Computed values

- ordered PdGe₀.₅Si₀.₅ (100) surface [Pmn2₁], slab thickness = 5.2 Å: DFT-PBEsol work function φ 4.62 eV
- fcc Ni (001) surface, slab thickness = 10.4 Å: rSCAN work function φ 5.09 eV; vs experiment: work function 5.22 eV ((001) face)
- Cu2SnBi [P-6m2], (11-20) surface, 6.4 Å film: PBE+D3 work function φ 4.36 eV
- D024 HfPd3 [P63/mmc], (0001) surface, 16.3 Å film: DFT-PBE work function φ 4.85 eV
- TiNbSi2 [Immm], (100) surface, 7.1 Å film: PW91 work function φ 3.73 eV
- δ′-Ti₂N (001) surface, slab thickness = 6.6 Å: rev-vdW-DF2 work function φ 3.70 eV
- LaNiBP [P4/nmm], (100) surface, 12.1 Å film: optB86b-vdW work function φ 3.55 eV
- Zr2InC MAX phase [P63/mmc], (10-10) surface, 14.4 Å film: DFT-PBE work function φ 3.31 eV
- ordered MoSe₀.₅Te₁.₅ [Pm], two-dimensional (2D) nanosheet, 1-layer-thick film: PBE+D3(BJ) (remark: doubtful) work function φ 4.40 eV
- Li₄BaN₂ (110) surface [I4₁/amd], slab thickness = 4.1 Å: DFT-PBE work function φ 2.84 eV
- PdTa₂Se₅ [Cmcm], two-dimensional (2D) nanosheet, 1-layer-thick film: r2SCAN+D3(BJ) work function φ 5.17 eV
- Ta₂PdSe₆ [C2/m], two-dimensional (2D) nanosheet, number of layers: 2: rev-vdW-DF2 work function φ 5.32 eV
- LaB6 [Pm-3m], (110) surface, 5.8 Å film: DFT-r2SCAN work function φ 4.88 eV; vs experiment: work function 2.5 eV (single crystal, (110) face)
- WC-type TaC (112̄0) surface, slab thickness = 10.6 Å: r2SCAN+SOC work function φ 4.13 eV; vs experiment: TaC (Fm-3m): work function 3.8 eV
- C54 TiSi₂ (001) surface, slab thickness = 10.6 Å: DFT-PBEsol work function φ 3.78 eV; vs experiment: TiSi2 (Fddd): work function 3.95 eV
- Ag, (0001) thin film, ca. 7 Å thick, outermost silver exchanged for copper: DFT-r2SCAN work function φ 4.51 eV
- In [Im-3m], (110) surface, 5.4 Å film: DFT (LDA) work function φ 4.33 eV; vs experiment: In (I4/mmm): work function 4.12 eV
- HfSnO4 [Cmmm], (010) surface, 3.4 Å film: DFT-PBE work function φ 5.97 eV
- TiSi (010) surface [Cmmm], slab thickness = 6.2 Å: DFT-PBE work function φ 3.58 eV
- AuCuIn₈ (010) surface [C222], slab thickness = 17.9 Å: DFT-PBE work function φ 3.90 eV
- B20 NiSi (001) surface, slab thickness = 4.5 Å: DFT-r2SCAN work function φ 4.80 eV; vs experiment: NiSi (Pnma): work function 4.82 eV
- fluorite-type CoSi2 [Fm-3m], (110) surface, 7.5 Å film: DFT-PBEsol work function φ 5.03 eV; vs experiment: CoSi2 (Fm-3m): work function 4.4 eV
- TaTiC2 [P4/mmm], (110) surface, 11.0 Å film: DFT-PBEsol work function φ 3.81 eV
- FeVSi₂ (100) surface [P2₁], slab thickness = 9.1 Å: DFT-PBE (remark: doubtful) work function φ 3.70 eV
- InPN₂ [P3m1], two-dimensional (2D) nanosheet, number of layers: 2: DFT (LDA) (remark: doubtful) work function φ 4.49 eV
- AgSi4 [Fmmm], (100) surface, 9.8 Å film: vdW-DF-cx work function φ 4.48 eV
- GeS, Sb replacing S (Sb_{S}) in a sheet, x_Sb = 25%: PW91 (remark: doubtful) work function φ 4.48 eV
- Ru, (0001) thin film, ca. 13 Å thick, outermost ruthenium exchanged for palladium: DFT-r2SCAN work function φ 4.98 eV
- BiRuO₃ (112̄0) surface [R3c], slab thickness = 5.8 Å: RPBE work function φ 4.18 eV
- CoPd (112̄0) surface [R3̄m], slab thickness = 6.7 Å: DFT-PBE work function φ 4.51 eV
- MoCrSiGe (001) surface [P2₁], slab thickness = 4.8 Å: DFT-PBE work function φ 4.45 eV
- ordered Ta₀.₂₅Nb₀.₇₅ (110) surface [Fm3̄m], slab thickness = 9.3 Å: DFT-PBEsol work function φ 4.69 eV